pyrite-type SnO2 in Pa-3, +0.75% shear strain between [110] and [001] | DFT (PBEsol) (remark: without LO-TO splitting) | ω_max(Γ) 631 cm⁻¹; vs experimental value: unstrained SnO2 (rutile, P42/mnm): highest zone-centre phonon = 776 cm⁻¹ (single crystal, B2g, Raman)
YRbS₂ in R-3m, no. 166 | DFT (r2SCAN) (remark: without LO-TO splitting) | ω_max(Γ) 273 cm⁻¹
Mg₄CdSSe₄ in Imm2, no. 44 | PET-OMAD-S (machine-learned potential) (remark: without LO-TO splitting) | ω_max(Γ) 344 cm⁻¹
Sr2CaGaN3 in P4/mmm | SevenNet-l3i5 (machine-learned potential) (remark: without LO-TO splitting) | ω_max(Γ) 834 cm⁻¹
Mo₄GeSn₃ in P-43m, no. 215 | hybrid DFT (HSE06) (remark: without LO-TO splitting) | ω_max(Γ) 237 cm⁻¹
AlInTe₂ in I4/mcm, no. 140 | PET-OMat-S (machine-learned potential) (remark: without LO-TO splitting) | ω_max(Γ) 329 cm⁻¹
SnAu in R-3m, no. 166 | DFT (PBEsol) (remark: without LO-TO splitting) | ω_max(Γ) 130 cm⁻¹
Pb₃La₆O₂ in I4/mmm, no. 139 | hybrid DFT (HSE06) (remark: without LO-TO splitting) | ω_max(Γ) 284 cm⁻¹
BaAu2Te2 in I4/mmm | PET-OMat-S+D3(BJ) (machine-learned potential) (remark: without LO-TO splitting) | ω_max(Γ) 131 cm⁻¹
NiV₂Si in P4/mmm, no. 123 | hybrid DFT (HSE06) (remark: without LO-TO splitting) | ω_max(Γ) 401 cm⁻¹
AuRbSe in Cmcm, no. 63 | DFT (PBEsol) (remark: without LO-TO splitting) | ω_max(Γ) 236 cm⁻¹
wurtzite MgSe in P6₃mc, no. 186, (0001) biaxial strain, ε = +1% | PBEsol+D3(BJ) (remark: without LO-TO splitting) | ω_max(Γ) 293 cm⁻¹
AgRhTi in C2/c, no. 15 | PET-OMat-S (machine-learned potential) (remark: without LO-TO splitting) | ω_max(Γ) 233 cm⁻¹
PtCuS2 in Pmna | PET-OMAD-S (machine-learned potential) (remark: without LO-TO splitting) | ω_max(Γ) 426 cm⁻¹
Ni₂PtHf in P4/mmm, no. 123 | BEEF-vdW (remark: without LO-TO splitting) | ω_max(Γ) 221 cm⁻¹
AlGa₆La in P4/mmm, no. 123 | DFT (PBEsol) (remark: without LO-TO splitting) | ω_max(Γ) 291 cm⁻¹
CdSrF₄ in I4₁/a, no. 88, in the unit cell of SrZnF₄ | DFT (r2SCAN) (remark: without LO-TO splitting) | ω_max(Γ) 397 cm⁻¹
Ti4NiPd in P4/mmm | hybrid DFT (HSE06) (remark: without LO-TO splitting) | ω_max(Γ) 331 cm⁻¹
Ga₂In₂AsP₂Sb in P2, no. 3, P = 2 GPa | DFT (PBEsol) (remark: without LO-TO splitting) | ω_max(Γ) 326 cm⁻¹
In₂Si in I4/mcm, no. 140 | SevenNet-l3i5 (machine-learned potential) (remark: doubtful: it relaxed to a cell whose proportions differ from the given one's by over 8%; without LO-TO splitting) | ω_max(Γ) 138 cm⁻¹
4H-SiC in P63mc | DFT-LDA (remark: without LO-TO splitting) | ω_max(Γ) 918 cm⁻¹; vs experimental value: SiC (3C (zinc blende), F-43m): highest zone-centre phonon = 797.5 cm⁻¹ (292 K, FTIR reflectance)
SrPt2Au3 in P6/mmm | BEEF-vdW (remark: without LO-TO splitting) | ω_max(Γ) 176 cm⁻¹
CoSi in Pnma, no. 62 | MACE-MPA-0 (machine-learned potential) (remark: without LO-TO splitting) | ω_max(Γ) 377 cm⁻¹; vs experimental value: CoSi (B20 cubic, P213): highest zone-centre phonon = 423.4 cm⁻¹ (single crystal, 40 K, inelastic neutron scattering)
B20 RuSi, (111) biaxial strain, ε = -3% | DFT (PBEsol) (remark: without LO-TO splitting) | ω_max(Γ) 478 cm⁻¹